r2SCAN+rVV10 predicts that zincblende cadmium(II) selenide in No. 216 has an atomic volume of 28.4 Å^3/atom. Experiment gives CdSe (P63mc) a volume of 28.05 Å³/atom (diffraction).